DFT results

PET-OMAD-S (machine-learned potential) run on Ag2CuSn (Pmm2, orthorhombic) finished: V/N = 17 Å3/atom
PBEsol run on CsCdI2Br (Pmmm, orthorhombic), +2.4% uniaxial strain parallel to [010] finished: V/N = 38 Å3/atom
MACE-MPA-0 (machine-learned potential) run on AlB2-type TaB2 (P6/mmm) finished: V/N = 9 Å3/atom [observed: volume = 8.81 Å³/atom (diffraction)]
SevenNet-l3i5 (machine-learned potential) run on SnOSe (P213) finished: V/N = 18 Å3/atom
MACE-MPA-0+D3(BJ) (machine-learned potential) run on tetragonal perovskite PbTiO3 finished: V/N = 13 Å3/atom [observed: volume = 12.68 Å³/atom (298 K, diffraction)]
MACE-MPA-0 (machine-learned potential) run on LaAlZrO5 (Amm2, orthorhombic), P = 6 GPa finished: V/N = 15 Å3/atom
PBE+D3(BJ) run on Mo3TaS8 (P-6m2, hexagonal) finished: V/N = 18 Å3/atom
PET-OMat-S (machine-learned potential) run on TiSi (Cmmm, orthorhombic), biaxially strained by +4.5% in the (001) plane finished: V/N = 15 Å3/atom
PBE run on NdHf2Rh3Co2 (Pbam, orthorhombic) finished: V/N = 17 Å3/atom
PBE run on InAlAsBi (P3m1, trigonal) finished: V/N = 31 Å3/atom
PBE run on Zr2Ta3C2N3 (I4mm, tetragonal) finished: V/N = 12 Å3/atom
PBEsol run on Zn2HfSiO6 (R3, rhombohedral), P = 4 GPa finished: V/N = 10 Å3/atom
LDA run on Cs2SnI6 double perovskite, -2% uniaxial strain parallel to [001] finished: V/N = 40 Å3/atom [observed: unstrained Cs2SnI6 (Fm-3m): volume = 43.67 Å³/atom (293 K, diffraction)]
PET-OMAD-S+D3(BJ) (machine-learned potential) run on Ca4AsI5 (I4/mmm, tetragonal) finished: V/N = 37 Å3/atom
PBEsol run on Nb3VO8 (C2/m) finished: V/N = 11 Å3/atom
PET-OMAD-S (machine-learned potential) run on CdIn (Cmmm, orthorhombic) finished: V/N = 23 Å3/atom
MACE-MPA-0+D3(BJ) (machine-learned potential) run on In4TeSe2S (P3m1, trigonal) finished: V/N = 30 Å3/atom
r2SCAN run on TiSi2O6 (C222, orthorhombic) finished: V/N = 16 Å3/atom
PET-OMat-S (machine-learned potential) run on VW3CN3 (P3m1, trigonal) finished: V/N = 10 Å3/atom
PBEsol run on Cu (Fm-3m, cubic) finished: V/N = 11 Å3/atom [observed: volume = 11.58 Å³/atom (diffraction)]
PBE run on CoSi2 (Cmce, orthorhombic) finished: V/N = 13 Å3/atom [observed: CoSi2 (Fm-3m): volume = 12.87 Å³/atom (diffraction)]
PBEsol run on Sn4GeS3Te2 (Cm, monoclinic), +1.5% uniaxial strain parallel to [010] finished: V/N = 26 Å3/atom
PBEsol run on SnWO5 (Pm, monoclinic), biaxially strained by -1.5% in the (001) plane finished: V/N = 13 Å3/atom
r²SCAN+D3(BJ) run on 3C-SiC (F-43m, cubic) finished: V/N = 10 Å3/atom [observed: volume = 10.35 Å³/atom (diffraction)]
PET-OMat-S+D3(BJ) (machine-learned potential) run on Sb2S3 (R-3m, rhombohedral) finished: V/N = 24 Å3/atom [observed: Sb2S3 (Pnma): volume = 24.16 Å³/atom (diffraction)]
PBEsol run on CaMnPb (P4/nmm, tetragonal) (remark: not the ground state) finished: V/N = 25 Å3/atom
LDA run on orthorhombic ZnSb finished: V/N = 23 Å3/atom [observed: volume = 24.41 Å³/atom (diffraction)]
r2SCAN run on cubic CsSnI3 (Pm-3m, cubic) finished: V/N = 49 Å3/atom [observed: CsSnI3 (Pnma): volume = 43.59 Å³/atom (300 K, diffraction)]
PET-OMat-S (machine-learned potential) run on TlAlF4 (I4/mcm) finished: V/N = 15 Å3/atom [observed: volume = 14.11 Å³/atom (diffraction)]
PET-MAD-S 1.6 (machine-learned potential) run on MgCd3S2Se2 (P3m1, trigonal) finished: V/N = 26 Å3/atom
MACE-MPA-0 (machine-learned potential) run on Pt5InAs (P4/mmm, tetragonal) finished: V/N = 17 Å3/atom
vdW-DF-cx run on antifluorite K2S finished: V/N = 34 Å3/atom [observed: volume = 33.65 Å³/atom (diffraction)]